First-principles data

Compound & Symmetry & Functional & Remark & Result & measured \\
\hline
TaNbAuZn & Cmm2 & r2SCAN meta-GGA & - & maximum ρλ over the transport axes 18.3 ×10⁻¹⁶ Ω m² & - \\
Ca$_2$Mg(BO$_3$)$_2$ & R$\bar{3}$m & r2SCAN meta-GGA & - & magnitude of e²qQ/h at the Mg site 3.37 MHz; highest NQR transition frequency for Mg 1.01 MHz; V$_{zz}$(B) 2.84 ×10²¹ V/m²; asymmetry parameter η of the B EFG tensor 0.00; magnitude of e²qQ/h at the B site 2.78 MHz; highest NQR transition frequency for B 1.39 MHz & - \\
SrMn2Cl6 & P-31m & r²SCAN+U+rVV10 shifted to the HSE06 gap & - & real part of the refractive index at 589 nm with the electric field perpendicular to c 1.78; refractive index along the c axis at 589 nm 1.77 & - \\
ordered CaIn$_{2.5}$Ga$_{0.5}$ & I4/mmm & r2SCAN meta-GGA & - & maximum ρλ over the transport axes 11.0 ×10⁻¹⁶ Ω m² & - \\
ScCoAl$_2$ & Cmcm & r2SCAN meta-GGA & - & magnitude of e²qQ/h at the Co site 15.0 MHz; highest NQR transition frequency for Co 3.03 MHz; V$_{zz}$(Al) 2.06 ×10²¹ V/m²; asymmetry parameter η of the Al EFG tensor 0.18; magnitude of e²qQ/h at the Al site 7.31 MHz; highest NQR transition frequency for Al 2.18 MHz & - \\
Sr3CdRhO6 & R-3c & r2SCAN meta-GGA & - & average Sr Bader charge 1.59 e; average Cd Bader charge 1.18 e; average Rh Bader charge 1.49 e; average O Bader charge -1.24 e & - \\
Sm5V2O12 & C2/m & HSE06 hybrid DFT & 4f levels left out & calculated band gap 1.58 eV & - \\
NaCa$_2$SbBr$_8$ & P2/m & r²SCAN + spin-orbit coupling & - & spin splitting of the valence band 0.00 meV; linear spin-splitting coefficient for holes 0.00 eV Å; CB spin splitting 0.00 meV; conduction-band spin-splitting coefficient α 0.00 eV Å & - \\
ordered Cs$_{0.5}$K$_{0.25}$Na$_{0.25}$Sn & Cmcm & r2SCAN meta-GGA & - & 5p-projected electron count per Sn site in the occupied bands 3.0; Sn 5p-band center vs. VBM (occupied states) -1.40 eV & - \\
YNiIn$_6$ & P4/mmm & r2SCAN meta-GGA & - & average Y Bader charge 1.58 e; average Ni Bader charge -0.54 e; average In Bader charge -0.17 e & - \\
PrSeTe₂ & Cmcm & r²SCAN+rVV10 & - & reflectance at 450 nm 39 %; reflectance at 550 nm 52 %; reflectance at 633 nm 68 %; reflectance at 650 nm 68 % & - \\
Mg$_2$Ir$_2$Ge & Immm & r2SCAN meta-GGA & - & bulk elastic modulus 132 GPa & - \\
Ga$_2$GeTe & I$\bar{4}$2d & r²SCAN + spin-orbit coupling & - & valence-band spin-orbit splitting Δ$_{SO}$ 0.52 eV; spin splitting of the valence band 0.00 meV; linear spin-splitting coefficient for holes 0.08 eV Å; CB spin splitting 0.00 meV; conduction-band spin-splitting coefficient α 0.09 eV Å & - \\
ordered Zr$_{0.5}$Ti$_{0.5}$Cu & Fm$\bar{3}$m & r2SCAN meta-GGA & - & intraband plasma frequency 3.84 eV; √⟨v_F²⟩ 4.31 ×10⁵ m/s; ρλ 15.6 ×10⁻¹⁶ Ω m²; spin polarization of the current -60 % & - \\
SbOF$_3$ & Immm & HSE06 hybrid DFT & - & calculated band gap 3.76 eV & - \\
NbV$_3$O$_8$ & Cm & HSE06 hybrid DFT & - & calculated smallest direct gap 2.28 eV & - \\
ordered BaCd$_{0.5}$Zn$_{0.5}$OTe & P3m1 & r²SCAN+rVV10 shifted to the HSE06 gap & - & n$_∞$ 2.34; high-frequency dielectric constant ε$_∞$ 5.47; refractive index at a wavelength of 589 nm 2.50; static electronic birefringence 0.179; birefringence at a wavelength of 589 nm 0.261; absorption threshold for vertical transitions at α = 1 μm⁻¹ 2.75 eV & - \\
CrSbS & P2$_1$3 & r2SCAN meta-GGA & - & modulus of elasticity in shear 54.6 GPa; Young's modulus 134 GPa; Poisson's coefficient ν 0.23; mass density 5.67 g cm⁻³; incompressibility K 81.5 GPa; universal anisotropy index A^U 0.15 & - \\
ZrGdBa$_{2}$O$_{6}$ & C2/m & r2SCAN meta-GGA & - & magnetic moment 0.60 μB/atom & - \\
Ba$_6$RhN$_2$Br$_3$ & C2/m & r²SCAN+rVV10 shifted to the HSE06 gap & - & calculated absorption onset energy minus bandgap 0.10 eV; absorption threshold for vertical transitions at α = 10 μm⁻¹ 2.04 eV; absorption coefficient at 589 nm from direct transitions 9.6 per μm; maximum theoretical PV efficiency for a 0.5-micrometer-thick absorber (direct absorption only) 22.6 % & - \\
Sc$_2$Rh$_6$C & Fm$\bar{3}$m & r2SCAN meta-GGA & - & 3d-projected electron count per Sc site in the occupied bands 1.8; DOS-weighted average of E − E$_F$ over occupied Sc 3d states -2.47 eV; 4d-projected electron count per Rh site in the occupied bands 8.2; DOS-weighted average of E − E$_F$ over occupied Rh 4d states -2.74 eV; 2p-projected electron count per C site in the occupied bands 3.1; DOS-weighted average of E − E$_F$ over occupied C 2p states -5.99 eV & - \\
Y$_5$Sc & P$\bar{6}$2m & r2SCAN meta-GGA & - & magnetic moment 0.69 μB/atom & - \\
CaMnOSe & Cmc2$_1$ & r2SCAN meta-GGA & - & V$_{zz}$(Se) -4.36 ×10²¹ V/m²; asymmetry parameter η of the Se EFG tensor 0.63 & - \\
(O2)Mn2F9 & C2/c & r²SCAN+U+rVV10 & - & atomic volume 12.1 Å³ per atom & volume = 12.57 Å³/atom (diffraction) \\
Y3RuSi2 & Pnma & r2SCAN meta-GGA & - & 4d-projected electron count per Y site in the occupied bands 2.0; DOS-weighted average of E − E$_F$ over occupied Y 4d states -1.97 eV; 4d-projected electron count per Ru site in the occupied bands 7.5; DOS-weighted average of E − E$_F$ over occupied Ru 4d states -2.24 eV; 3p-projected electron count per Si site in the occupied bands 3.1; DOS-weighted average of E − E$_F$ over occupied Si 3p states -2.33 eV & - \\
Sc2Cu3 & Cmce & r2SCAN meta-GGA & - & reflectance at 450 nm 43 %; reflectance at 550 nm 53 %; reflectance at 633 nm 63 %; reflectance at 650 nm 64 % & - \\
Y$_8$Se$_3$S$_4$ & C2/m & r2SCAN meta-GGA & - & real permittivity ε′ at 633 nm -7.2; absorptive part ε$_2$ of the complex permittivity for 633 nm light 7.3 & - \\
Ba$_2$Pd$_6$GeBi & C2/m & r2SCAN meta-GGA & - & 5p-projected electron count per Ba site in the occupied bands 6.0; DOS-weighted average of E − E$_F$ over occupied Ba 5p states -13.61 eV; 4d-projected electron count per Pd site in the occupied bands 9.5; DOS-weighted average of E − E$_F$ over occupied Pd 4d states -2.74 eV; 4s-projected electron count per Ge site in the occupied bands 1.4; DOS-weighted average of E − E$_F$ over occupied Ge 4s states -9.32 eV & - \\
ScInS$_3$ & P2$_1$/m & r²SCAN+rVV10 & - & magnitude of e²qQ/h at the In site 286 MHz; highest NQR transition frequency for In 46.6 MHz & - \\
Ta$_2$FeCoRh$_2$Zn$_2$ & P$\bar{4}$m2 & r2SCAN meta-GGA & - & V$_{zz}$(Co) -0.11 ×10²¹ V/m²; asymmetry parameter η of the Co EFG tensor 0.00; magnitude of e²qQ/h at the Co site 1.12 MHz; highest NQR transition frequency for Co 0.241 MHz; V$_{zz}$(Zn) -0.43 ×10²¹ V/m²; asymmetry parameter η of the Zn EFG tensor 0.02 & - \\
Cs$_3$Pr$_2$YSe$_6$ & C2/m & r²SCAN+rVV10 shifted to the HSE06 gap & 4f levels left out & absorption threshold for vertical transitions at α = 1 μm⁻¹ 3.14 eV; calculated absorption onset energy minus bandgap 0.55 eV; absorption threshold for vertical transitions at α = 10 μm⁻¹ 3.26 eV; absorption coefficient at 589 nm from direct transitions 0.00 per μm; maximum theoretical PV efficiency for a 0.5-micrometer-thick absorber (direct absorption only) 2.8 % & - \\
Y$_2$HfAu$_6$ & C2/m & r2SCAN meta-GGA & - & reflectance at 450 nm 43 %; reflectance at 550 nm 51 %; reflectance at 633 nm 50 %; reflectance at 650 nm 50 % & - \\